formula, space group, case, functional, remark, result, expt.
B1 cesium fluoride, -, -, rVV10, -, bulk modulus B0 29 GPa, "bulk modulus = 23.5 GPa (NaCl structure, 298 K, adiabatic)"
ScAu, Pm-3m, -, MS2, -, average volume per atom 19.1 Å³ per atom, volume = 19.14 Å³/atom (diffraction)
CsSmCdSe3, Cmcm, -, r2SCAN+rVV10, -, average volume per atom 31.8 Å³ per atom, "volume = 31.66 Å³/atom (153 K, diffraction)"
wurtzite cadmium sulphide, -, -, rVV10, -, average volume per atom 26.1 Å³ per atom, volume = 25.12 Å³/atom (diffraction)
cubic zinc sulphide, -, -, PBEsol, -, longitudinal acoustic velocity (vL) 5.45 km/s; S-wave velocity VS 2.87 km/s; Debye temperature (ΘD) 353 K, "longitudinal speed of sound = 5.31 km/s (sphalerite, mean value for mineral), transverse speed of sound = 2.56 km/s (sphalerite, mean value for mineral), Debye temperature = 315 K (cubic, 300 K)"
pyrite-type MnTe2, Pa-3, -, AM05, in its own antiferromagnetic order, magnetic moment 0.00 μB/atom, -
aluminum tungstate, Pbcn, -, RPBE, without LO-TO splitting, maximum zone-center phonon frequency (no LO-TO splitting) 1005 cm-1, -
Pd2HfIn, Fm-3m, -, rev-vdW-DF2, -, magnetic moment 0.00 μB/atom, -
CrAs, Pnma, -, RPBE, -, ΔEf -0.18 eV per atom, -
cubic ruthenium diselenide, -, on the r2SCAN structure, DD-r2SCANH with spin-orbit coupling, -, computed minimum direct band gap 1.06 eV, -
wurtzite gallium nitride, -, -, revPBE, -, effective isotropic shear modulus μ 102 GPa; aggregate Young's modulus 253 GPa; isotropic Poisson ratio ν 0.243; elastic constant C11 312 GPa; elastic constant C12 106 GPa; elastic constant C13 74.6 GPa, "shear modulus = 121 GPa (wurtzite, single crystal, indentation), Young's modulus = 294 GPa, Poisson's ratio = 0.18 (single crystal, 298 K), C11 = 390 GPa (wurtzite), C12 = 145 GPa (wurtzite), C13 = 106 GPa (wurtzite, single crystal, bulk)"
Re3B, Cmcm, -, HSE06, -, average volume per atom 12.2 Å³ per atom, volume = 12.21 Å³/atom (diffraction)